Simulation summary

Zn2CaN2 (P-3m1) by r2SCAN -> electronic contribution to the dielectric constant from r2SCAN 6.97
SmBi2TiNbO9 (P21) by HSEsol -> density 7.93 g cm⁻³, decomposition energy ΔEd (compound minus competing phases) -9 meV atom⁻¹
alpha-tungsten monoboride (I41/amd) by LDA -> K0 376 GPa [experimental value: bulk modulus 381 GPa (powder, radial X-ray diffraction in a diamond anvil cell to 36 GPa)]
Zr3Ga3C (Fd-3m), (211) surface by r2SCAN -> surface formation energy 1.6 J/m^2
Cd7Ag (P-6m2) by PBEsol -> density 9.36 g cm⁻³, decomposition energy ΔEd (compound minus competing phases) 5 meV atom⁻¹, electronic density of states at the Fermi level N(EF) 0.23 per eV per atom
VTa5 (Cmmm), wavelength: 555, thickness: 200 by PBEsol, from the optical spectrum -> intraband plasma frequency 7.45 eV
GaInAg2Te2Se2 (C2) by r²SCAN+rVV10 -> lattice thermal conductivity along the most conductive direction at room temperature (BTE, r2SCAN) 0.67 W/m·K
Nb2Se3 (P21/m) by r²SCAN+rVV10 -> a-axis plasma frequency 1.32 eV, plasma frequency along the b axis 2.44 eV, intraband plasma frequency for c-axis polarisation 1.41 eV, largest principal plasma frequency 2.44 eV